First-principles data

Compound & Space group & System & Method & Remark & Result & lab value \\
\hline
Sc2MnCo3 & Cmmm & on the lattice of Sc2MnRh3 & PBEsol & - & max. atomic spin moment m$_{s}$ 3.125 μB & - \\
Ba3V2O6 & I4/mmm & - & r2SCAN & doubtful: two programs disagree under PBEsol & max. atomic spin moment m$_{s}$ 1.668 μB & - \\
triclinic C$_{10}$H$_{12}$Cl$_{2}$CuN$_{4}$O$_{2}$ & P-1 & - & GAM & - & max. atomic spin moment m$_{s}$ 0.478 μB & - \\
hexagonal Cu$_{2}$GaFeO$_{4}$ & P-6m2 & [1-100], [0001] shear strain component = +1.5% & HSE06 & - & max. atomic spin moment m$_{s}$ 4.172 μB; elastic strain energy 0.203 meV per atom; shear stress component 0.389 GPa & - \\
trigonal KCdCrBr$_{6}$ & P312 & (0001) plane strained biaxially by -1% & LDA & - & max. atomic spin moment m$_{s}$ 2.739 μB & - \\
Au2MnSiS3Te & Cm & - & HSE06 & - & max. atomic spin moment m$_{s}$ 4.423 μB & - \\
tetragonal Cs$_{5}$CoSO$_{2}$ & P4/mmm & - & HSE06 & - & max. atomic spin moment m$_{s}$ 1.912 μB & - \\
rhombohedral Mg$_{3}$ZnV$_{2}$O$_{8}$ & R-3m & uniaxial [0001] strain of +2.4%, laterally clamped & PBEsol & - & max. atomic spin moment m$_{s}$ 0.967 μB; elastic strain energy 4.694 meV per atom; uniaxial stress (tension positive) 6.439 GPa & - \\
tetragonal Ca$_{2}$CrO$_{3}$Cl & P4/nmm & - & HSE06+D3(BJ) & - & max. atomic spin moment m$_{s}$ 2.495 μB & - \\
tetragonal KCrF$_{2}$Cl$_{2}$ & P4/mmm & lattice fixed to that of KTiF$_{2}$Cl$_{2}$ & r2SCAN & - & max. atomic spin moment m$_{s}$ 2.867 μB & - \\
monoclinic K$_{2}$NiPbO$_{4}$ & P2/m & ferromagnetic configuration & r2SCAN & - & max. atomic spin moment m$_{s}$ 1.677 μB & - \\
orthorhombic CoB$_{4}$O$_{7}$ & Cmcm & ferromagnetic configuration & BLYP+U & - & max. atomic spin moment m$_{s}$ 2.793 μB & - \\
cubic Ba$_{2}$FePbO$_{6}$ & Fm-3m & under an applied pressure of 3 GPa & HSE12s & not the ground state & max. atomic spin moment m$_{s}$ 3.904 μB & - \\
rhombohedral Ba$_{3}$NiO$_{4}$ & R-3c & (0001) plane strained biaxially by +1% & HLE16 & - & max. atomic spin moment m$_{s}$ 1.239 μB & - \\
orthorhombic CuF$_{2}$ & Cmce & - & HSE06+D3(BJ) & not the ground state & max. atomic spin moment m$_{s}$ 0.829 μB & CuF2 (P21/c): ordered moment 0.75 μB (for Cu, at 1.9 K, by neutron diffraction, on a powder) \\
rhombohedral CoSnO$_{3}$ & R-3 & -2% [0001] uniaxial strain & HSE06 & - & max. atomic spin moment m$_{s}$ 2.733 μB; elastic strain energy 2.855 meV per atom; uniaxial stress (tension positive) -3.760 GPa & - \\
BaFeS2O8 & P-3m1 & -1.5% uniaxial strain along [0001] & PBEsol & - & max. atomic spin moment m$_{s}$ 3.490 μB; elastic strain energy 0.587 meV per atom; uniaxial stress (tension positive) -0.855 GPa & - \\
MgVO3 & Cmcm & +2.4% biaxial strain in the (100) plane & PBEsol & - & max. atomic spin moment m$_{s}$ 0.698 μB; elastic strain energy 12.44 meV per atom; average of the two in-plane principal stresses (tension taken as positive) 5.928 GPa & - \\
trigonal NbVBr$_{6}$ & P-31m & lattice fixed to that of NbVI$_{6}$ & r²SCAN+SOC & - & max. atomic spin moment m$_{s}$ 2.528 μB; maximum absolute m$_{orb}$ over all atomic sites 0.014 μB & - \\
monoclinic Ca2RuSbO6 & C2/m & same cell size and shape as Ca2RuBiO6 & r2SCAN & - & max. atomic spin moment m$_{s}$ 0.839 μB & - \\
monoclinic BaFe$_{2}$Sb$_{4}$O$_{14}$ & C2/c & - & PBEsol & - & max. atomic spin moment m$_{s}$ 3.729 μB & - \\
rhombohedral BaNiS$_{2}$O$_{8}$ & R-3 & - & r2SCAN & - & max. atomic spin moment m$_{s}$ 1.739 μB; median energy of optical excitations 12.47 eV & - \\
Cu4CoSn2S7 & C2 & - & rSCAN & not the ground state & max. atomic spin moment m$_{s}$ 2.348 μB & - \\
monoclinic V$_{2}$OH$_{2}$F$_{2}$ & C2/c & [010], [001] shear strain component = +3.6% & r²SCAN+rVV10 & - & max. atomic spin moment m$_{s}$ 1.560 μB; elastic strain energy 2.986 meV per atom; shear stress component 2.477 GPa & - \\
monoclinic Mg$_{2}$VO$_{3}$ & C2/m & - & AM05 & - & max. atomic spin moment m$_{s}$ 1.709 μB & - \\
cubic Rb$_{2}$MgMnF$_{6}$ & Fm-3m & ferromagnetic (001) planes stacked antiferromagnetically & r2SCAN & - & max. atomic spin moment m$_{s}$ 4.617 μB; energy relative to the FM-initialized state -0.78 meV per Mn atom & - \\
cubic Ba$_{2}$UMnS$_{6}$ & Fm-3m & +1% [110] uniaxial strain & HSE06 & - & max. atomic spin moment m$_{s}$ 4.222 μB & - \\
RhSeSO8 & Cm & - & r²SCAN+D3(BJ) & doubtful: it relaxed to a cell whose proportions differ from the given one's by over 8% & max. atomic spin moment m$_{s}$ 0.585 μB & - \\
monoclinic KNaPuCl$_{6}$ & Cm & under biaxial strain of +3% in the (001) plane, other dimensions fixed & BEEF-vdW & - & max. atomic spin moment m$_{s}$ 4.330 μB & - \\
rhombohedral CsPrS$_{2}$ & R-3m & - & r2SCAN & - & max. atomic spin moment m$_{s}$ 1.864 μB & - \\
monoclinic V$_{2}$Nb$_{2}$O$_{7}$ & C2/m & - & HSE06 & - & max. atomic spin moment m$_{s}$ 2.615 μB & - \\
cubic Ba$_{2}$UMnO$_{6}$ & Fm-3m & - & TPSSh & - & max. atomic spin moment m$_{s}$ 4.344 μB & - \\